DFT (r2SCAN) predicts that Rb3OsS4 (space group I4/mmm) has a volume of 29.7 Å³ per atom.
hybrid DFT (HSE06) gives ordered In0.2Al0.4Ga0.4Sb (space group Cm) (Cm order) a volume of 30.0 Å³ per atom.
MACE-MPA-0 (machine-learned potential) predicts that ordered Ge0.5Si0.5O2 (space group Cc) has a volume of 19.1 Å³ per atom.
As measured, Na3N (Pm-3m) has a volume of 26.37 Å³/atom (293 K, diffraction). CHGNet 0.3.0 (machine-learned potential) gives anti-ReO3-type trisodium nitride a volume of 26.0 Å³ per atom.
DFT (PBEsol) predicts that Lu2NBi (space group P4/nmm) has a volume of 21.2 Å³ per atom.
DFT (r2SCAN) predicts that Zr2Pt2GaBi (space group I-42d) (+2% biaxial strain in the (110) plane) has a volume of 21.8 Å³ per atom.
r²SCAN+rVV10 gives SnSTe (space group P21/m) a volume of 28.3 Å³ per atom.
HSE06+D3 gives C4H3P3 (space group Pc) a volume of 16.8 Å³ per atom.
DFT (PBEsol) predicts that Ti3S5 (space group C2/c) has a volume of 17.3 Å³ per atom.
DFT (PBEsol) predicts that Ti3W3C4 (space group P3m1) has a volume of 12.0 Å³ per atom.
r²SCAN-L predicts that WMn2Ge (space group P4/mmm) has a volume of 12.7 Å³ per atom.
DFT (PBEsol) predicts that Ru2NiCuAl6 (space group Amm2) has a volume of 13.3 Å³ per atom.
MACE-MPA-0 (machine-learned potential) gives Co4Cu3 (space group I4/mmm) (-3% uniaxial strain along [100]) a volume of 11.3 Å³ per atom.
Measurements on InTe (Fm-3m) find a volume of 29.22 Å³/atom (diffraction). PET-MAD-S 1.6+D3(BJ) (machine-learned potential) predicts that InTe (indium(II) telluride) (space group C2/m) has a volume of 35.0 Å³ per atom.
DFT (LDA) predicts that ordered MgPbSTe0.5Se0.5 (space group Pm) has a volume of 29.7 Å³ per atom.
PET-OMAD-S (machine-learned potential) predicts that Sc2TaCo (space group Imm2) (+2% biaxial strain in the (010) plane) has a volume of 18.1 Å³ per atom.